Simulation summary

chalcopyrite CuGaSe2, vanadium substitutional on Cu, 1 in 10
functional: r²SCAN+D3(BJ)-ATM
computed max. energy gap near E_F: 0.371 eV
computed occupied-unoccupied gap: 0.000 eV
observed: undoped CuGaSe2 (I-42d): band gap = 1.7 eV (experimental value quoted from Samanta)

Sc2MnFeCGe2 (space group Cm), (010) surface, 7.3 Å film
functional: BLYP
density of states within about 0.2 eV of the Fermi energy: 0.759 states/eV per atom
spin polarization near E_F: -3.63 %
largest single-site spin moment (m_max): 2.332 μ_B